[PET-OMat-S (machine-learned potential)] tetragonal MnFe2ZnN (#123), +2% (110) biaxial strain: strain-induced change in total energy = 4.821 meV/atom, mean biaxial stress (tension positive) = 3.410 GPa
[mBEEF] orthorhombic P2S2Se (#71): near-Fermi-level density of states (DOS, window half-width ≈ 0.4 eV) = 0.284 states/eV per atom
[SCAN+rVV10] hexagonal NbNi6Al (#187): near-Fermi-level density of states (DOS, window half-width ≈ 0.2 eV) = 0.426 states/eV per atom
[optB86b-vdW] Zr4CN (Cmmm), -2% biaxial strain in the (010) plane: near-Fermi-level density of states (DOS, window half-width ≈ 0.2 eV) = 0.623 states/eV per atom, strain-induced change in total energy = 15.90 meV/atom, mean biaxial stress (tension positive) = -7.808 GPa
[PBEsol] tetragonal MgAgZn2 (#123): near-Fermi-level density of states (DOS, window half-width ≈ 0.2 eV) = 0.302 states/eV per atom, Fermi-surface average of vF = 11.48 10⁵ m/s, ħω_p (directional average) = 8.904 eV, unscreened plasma energy in the basal plane = 9.111 eV, intraband plasma frequency ωp (E ∥ c) = 8.475 eV, ρ × λ (directional average) = 8.012 10⁻¹⁶ Ω m²
[PBEsol] BaSrBi2O2Te3 (Cm) (remark: doubtful): static dielectric constant = 37.0
[r2SCAN+rVV10] MnP-type nickel monosilicide, +1% uniaxial strain parallel to [100]: computed band gap = 0.00 eV; vs experiment: unstrained NiSi (Pnma): band gap 0 eV (a metal, no gap)
[LDA] tetragonal Cs2PtH2 (#139): maximum zone-centre phonon frequency ω_max of the modelled cell = 2047 cm⁻¹